Within r²SCAN, Fe6AlSi [P4/mmm] is found to have a V/N of 11.1 Å3/atom.

B20 RhSi was studied in GGA-PBE, where its computed VBM–CBM gap equals 0.00 eV.

Within r²SCAN, NaEr(PO4)F [C2/m] is found to have a V/N of 11.7 Å3/atom. As measured, it has a volume of 11.95 Å³/atom (diffraction).

Within HSE, K2SnBr6 [P-31m] is found to have a computed smallest valence-to-conduction band separation at the same k-point of 2.88 eV.

Within HSE, TlCrS2 [R-3m] is found to have a bandgap calculated with the HSE06 hybrid functional of 0.25 eV.

Within GGA-PBE, CrTiO4 [P2/c] is found to have a maximum on-site magnetic moment of 1.66 Bohr magnetons, a magnetization of 0.35 T, an absolute value of the spin polarization at E_F of 100 % and an energy advantage of parallel spin alignment over the best alternative arrangement of 19 meV per magnetic atom.

LiSn [R-3] (ion: Li, by: vacancy) was studied in the learned potential PET-MAD (on structures that it relaxed and DFT didn't), where its Li vacancy migration barrier from a machine-learned potential equals 0.38 eV and its activation energy for lithium migration in all three dimensions by the vacancy mechanism, from a machine-learned interatomic potential equals 0.52 eV.

Within r2SCAN+U, ZnCoCrO4 [P-4m2] is found to have a maximum on-site magnetic moment of 2.41 Bohr magnetons, a magnetization of 0.00 T and an energy advantage of parallel spin alignment over the best alternative arrangement of -25.6 meV per magnetic atom.

Within r2SCAN+U, double perovskite Ba2MnWO6 [Fm-3m] is found to have a V/N of 13.9 Å3/atom.

AgBaSF [P4/nmm] was studied in r²SCAN, where its computed VBM–CBM gap equals 1.90 eV.

LiBH4 [F-43m] was studied in r²SCAN, where its ρ equals 0.73 g/cm3, its ΔE vs. competing phases equals 64 meV per atom and its E_coh equals 3.16 eV atom⁻¹. Measurements on LiBH4 (Pnma) find a density of 0.68 g/cm³.

Within HSE, Ag2S4O13 [P1] is found to have a computed VBM–CBM gap of 4.77 eV.

LaZr2Zn6 [P6/mmm] was studied in r²SCAN, where its ρ equals 6.91 g/cm3, its ΔE vs. competing phases equals 10 meV per atom, its E_coh equals 3.05 eV atom⁻¹ and its DOS at the Fermi level equals 0.50 per eV per atom.

UCuPO [P4/nmm] was studied in r²SCAN, where its maximum on-site magnetic moment equals 1.73 Bohr magnetons, its magnetization equals 0.00 T, its absolute value of the spin polarization at E_F equals 0.0 % and its energy advantage of parallel spin alignment over the best alternative arrangement equals -186.8 meV per magnetic atom. Experiment gives it an ordered moment of 2.42 μB (for U, 2 K, neutron powder diffraction).

alpha-B2O3 [P3_121] was studied in r2SCAN0, where its computed smallest valence-to-conduction band separation at the same k-point equals 10.16 eV, its ρ equals 2.57 g/cm3 and its ΔE vs. competing phases equals -1962 meV per atom. Measurements on it find a density of 2.56 g/cm³ (B2O3-I (hexagonal)).

Ta4CoSi(112) [I422] (spin-restricted) was studied in r²SCAN, where its surface energy γ equals 2.90 J/m2.

Within r²SCAN, CaIn2S4 [Fd-3m] is found to have a magnetic moment of 0.00 μ_B/atom.

Tl2C15F2 [P321] was studied in r2SCAN+rVV10, where its V/N equals 12.3 Å3/atom.

LiAuF6 [P-31c] was studied in r²SCAN, where its computed VBM–CBM gap equals 2.54 eV.

Na3Sn2C16 [C2/m] was studied in r2SCAN+rVV10, where its ρ equals 2.89 g/cm3, its ΔE vs. competing phases equals 46 meV per atom, its E_coh equals 6.38 eV atom⁻¹ and its DOS at the Fermi level equals 0.25 per eV per atom.

Li2FeO3 [C2/c] was studied in r2SCAN+U, where its V/N equals 8.6 Å3/atom.

Within r2SCAN0, alpha-LiAlO2 is found to have a magnetic moment of 0.00 μ_B/atom.

Within r²SCAN, CaMgSi [Pnma] is found to have an ion-clamped dielectric constant (r²SCAN) of 15.82.

Ac2MgSiO6 [Cmc2_1] was studied in r²SCAN, where its computed smallest valence-to-conduction band separation at the same k-point equals 4.68 eV.

Within HSE, KCuSiAs2 [I-4m2] is found to have a computed VBM–CBM gap of 0.00 eV.

Within r²SCAN, Sc4Hf3Os5 [P4/mmm] is found to have a ρ of 12.47 g/cm3, a ΔE vs. competing phases of 14 meV per atom, an E_coh of 6.91 eV atom⁻¹ and a DOS at the Fermi level of 0.15 per eV per atom.

Within r2SCAN+U, NaEuS2 [R-3m] is found to have a total-energy difference between valence configurations (trivalent minus divalent) of -1.24 eV per ion and a divalent-to-trivalent volume collapse of 4.9 %.

Within r2SCAN+U, Na7Fe3O10 [C2/m] is found to have a computed smallest valence-to-conduction band separation at the same k-point of 0.71 eV.

Within r²SCAN, NiO(OH) [Pmn2_1] is found to have a ρ of 5.25 g/cm3 and an E_coh of 4.24 eV atom⁻¹. Experimentally, NiO(OH) (β) has a density of 4.62 g/cm³ (powder, X-ray diffraction).

ThHf2O6 [P4_2/mnm] was studied in GGA-PBE, where its V/N equals 14.3 Å3/atom.

BaBiF6 [R-3] was studied in a fit to the RPA's screening (on r2SCAN's bands), where its inverse screening length equals 1.34 Å⁻¹.

NaBa2BiH2 [Pnma] was studied in r²SCAN, where its V/N equals 30.3 Å3/atom.